Calculated properties

[PET-MAD-S 1.6 (machine-learned potential)] MoGeSi (Pnma, no. 62), +2.4% biaxial strain in the (001) plane, other dimensions held: energy relative to the unstrained cell = 22.94 meV/atom, mean in-plane stress, positive in tension = 9.658 GPa
[DFT (PBEsol)] Ti3SrBa2O9 (Amm2, no. 38): mean electron effective mass = 0.63 electron masses
[PET-MAD-S 1.6 (machine-learned potential)] SrBaNBr (R3m, no. 160), -1.2% uniaxial strain along [0001]: volume = 26.8 Å³ per atom
[DFT (LDA)] CuSnO2 (P4mm), +1.5% uniaxial strain along [001]: density of states within about 0.2 eV of the Fermi level = 0.433 states/eV per atom, mean Fermi velocity = 3.310 10⁵ m/s
[GW (G₀W₀@PBE)] ruthenium diselenide (RuSe2) (Pnnm, no. 58), -2.4% uniaxial strain along [010]: calculated band gap = 0.72 eV [observed: unstrained RuSe2 (Pa-3): band gap = 0.9 eV]
[DFT (PBE)] CoMgF4 (Cmmm, no. 65) (remark: doubtful: it includes the strain energy of another functional's geometry): formation energy = -2.59 eV per atom
[GW (G₀W₀@PBE)] cubic tungstic oxide, -1.5% uniaxial strain along [110]: calculated smallest direct gap = 2.162 eV [observed: unstrained WO3 (P21/c): smallest direct gap = 3.5 eV (direct optical gap, photoelectrochemical)]
[PBE+D3(BJ)] WTaS2Se2 (P-6m2, no. 187): lattice constant a = 3.290 Å, lattice constant c = 12.32 Å, density = 8.439 g/cm³, mean distance to the nearest neighbour = 2.500 Å
[DFT (PBE)] R8 elemental silicon (R-3, no. 148), at 2.5 GPa: volume = 17.8 Å³ per atom [observed: Si (Fd-3m) at ambient pressure: volume = 20.02 Å³/atom (300 K, diffraction)]
[DFT (r2SCAN)] ScZrGa2 (Pmmm): density of states within about 0.2 eV of the Fermi level = 0.738 states/eV per atom, mean Fermi velocity = 3.731 10⁵ m/s
[DFT (PBEsol)] ordered In0.5Ga0.5N (R3m, no. 160) (remark: doubtful: it includes the strain energy of another functional's geometry): formation energy = -0.24 eV per atom
[DFT (PBE)] MoNbV2O8 (Cmmm, no. 65), +2% biaxial strain in the (100) plane, other dimensions held: net magnetic moment = 0.37 μB per atom
[r²SCAN+D3(BJ)] chalcopyrite cadmium tin diarsenide: shear modulus (Hill average) = 25.70 GPa, Young's modulus (Hill average) = 67.22 GPa, elastic constant C11 = 80.61 GPa, elastic constant C12 = 47.25 GPa, elastic constant C13 = 47.79 GPa, elastic constant C33 = 78.64 GPa [observed: Young's modulus = 75 GPa]
[optB86b-vdW] In3SbTe6, sheet (remark: doubtful): electron affinity = 5.20 eV
[GFN1-xTB (tight binding)] 2H-tungsten(IV) selenide, at 2 GPa: lowest optical phonon at the zone centre (negative if imaginary) = 28.76 cm⁻¹
[DFT (LDA)] SnNb3S6Se2 (Pm, no. 6): calculated band gap = 0.00 eV
[SCAN] Ru3YSi2 (P6/mmm, no. 191) (remark: doubtful: it includes the strain energy of another functional's geometry): formation energy = -0.72 eV per atom
[DFT (LDA)] Pd3FeMn2 (Cmmm, no. 65) (remark: doubtful): density = 10.47 g/cm³, mean distance to the nearest neighbour = 2.576 Å, lattice constant a = 3.709 Å, lattice constant b = 11.30 Å, lattice constant c = 3.671 Å, mean distance from the Pd site to its 12 nearest neighbours = 2.628 Å
[DFT (PBEsol)] ordered W0.5Mo0.5O3 (P4/nmm, no. 129), +1% biaxial strain in the (110) plane, other dimensions held: calculated band gap = 0.40 eV
[DFT (PBE)] HfTaS2Se2, sheet: work function = 4.97 eV
[DFT (PBEsol)] cubic cesium lead trifluoride (Pm-3m, no. 221): calculated smallest direct gap = 2.626 eV
[PET-OMat-S (machine-learned potential)] MnWB2 (Amm2) (remark: without LO-TO splitting): highest zone-center phonon frequency = 732 cm⁻¹
[DFT (PBEsol)] Al2LuLaO6 (I-42m, no. 121), -2.4% biaxial strain in the (100) plane: lattice constant c = 7.336 Å, density = 7.697 g/cm³, mean distance to the nearest neighbour = 1.954 Å, shortest distance from O to its first shell of neighbours = 1.832 Å, longest distance from O to its first shell of neighbours = 1.904 Å, strain normal to the (100) plane = 1.725 %
[DFT (PBEsol)] BiCrO4 (Cmcm, no. 63): density of states within about 0.4 eV of the Fermi level = 0.328 states/eV per atom, spin polarisation near the Fermi level = 93.52 %, largest spin moment on one atom = 1.215 μB
[SevenNet-l3i5 (machine-learned potential)] rhombohedral KO3I (R3m, no. 160): volume = 18.6 Å³ per atom [observed: KO3I (P1): volume = 17.76 Å³/atom (diffraction)]
[revPBE] AlNiMn (P63/mmc, no. 194), +1% uniaxial strain along [1-100]: net magnetic moment = 1.09 μB per atom
[MS2] hydrophilite (calcium dichloride): calculated band gap = 6.17 eV [observed: band gap = 10.5 eV (single crystal, XPS and quantum yield)]
[PET-OMat-S (machine-learned potential)] PdCoFe4 (Pm, no. 6): lowest optical phonon at the zone centre (negative if imaginary) = 57.52 cm⁻¹
[rev-vdW-DF2] NbFeTe4 (Pm, no. 6), +1.5% biaxial strain in the (001) plane: volume = 24.9 Å³ per atom
[DFT (r2SCAN)] WZ gallium(III) arsenide: elastic constant C13 = 27.04 GPa, elastic constant C33 = 173.8 GPa, elastic constant C44 = 37.32 GPa, Poisson's ratio (Hill average) = 0.235, Vickers hardness (empirical estimate) = 7.056 GPa, longitudinal speed of sound in a polycrystal = 5.058 km/s [observed: GaAs (F-43m): Poisson's ratio = 0.24, Knoop hardness = 7.5 GPa, longitudinal speed of sound = 5.24 km/s]
[DFT (PBE)] Ce2CoAgIn (Pmc21), +1% biaxial strain in the (100) plane: volume = 23.0 Å³ per atom
[DFT (LDA)] B2 ZrRu (Pm-3m), -1.2% biaxial strain in the (001) plane: density of states within about 0.2 eV of the Fermi level = 0.321 states/eV per atom, mean Fermi velocity = 7.110 10⁵ m/s, energy relative to the unstrained cell = 5.911 meV/atom, mean in-plane stress, positive in tension = -4.894 GPa